DFT results

1. Rh2Ni3 (Immm, #71), +1.5% biaxial strain parallel to (001): GGA-PBEsol (remark: doubtful) largest local magnetic moment (spin contribution) 0.239 μB
2. Ta2B (I4/mcm, #140), +3% biaxial strain parallel to (001): LDA volume per atom 13.7 A^3/atom; vs measured: unstrained Ta2B (I4/mcm): volume = 13.56 Å³/atom (diffraction)
3. CuSc2AlO5 (P3m1, #156): B3LYP calculated minimum vertical band gap 1.948 eV, median energy of optical transitions 9.593 eV
4. C4H4Cl2HgN2 (C2/c, #15): rVV10 conduction-band effective mass 2.40 m0